orthorhombic Ba2Y2Ni4O11 [#65] was studied in PBE+U, where its energy of formation equals -2.2 eV per atom.
Within RPBE, trigonal AuCuSn2 [#164] (remark: doubtful: it includes the strain energy of another functional's geometry) is found to have an energy of formation of -0.1 eV per atom.
Within PBE, a two-dimensional (2D) nanosheet of BiSbSe3 is found to have an energy of formation of -0.3 eV per atom.
In the lab, HfTiO4 (orthorhombic alpha-PbO2 type, disordered, Pbcn) shows a formation enthalpy of -3.513 eV/atom (powder, 298 K, oxide-melt solution calorimetry with tabulated oxide enthalpies). Within PBE, tetragonal HfTiO4 [#141] is found to have an energy of formation of -3.2 eV per atom.
Within r2SCAN, Mg2CdZn2S5 [Imm2] is found to have an energy of formation of -1.2 eV per atom.
Within optB86b-vdW, TiRu2Cu [P4/mmm] (remark: doubtful: it includes the strain energy of another functional's geometry) is found to have an energy of formation of -0.1 eV per atom.
When Pb3V2O8 (P21/c) is measured, the formation enthalpy is -567.7 kcal/mol (powder, 298.15 K, from the elements, solution calorimetry). alpha-Pb3V2O8 was studied in r2SCAN, where its energy of formation equals -2.1 eV per atom.
Within PBE, tetragonal BaZrIn3Sn3 [#99] is found to have an energy of formation of -0.2 eV per atom.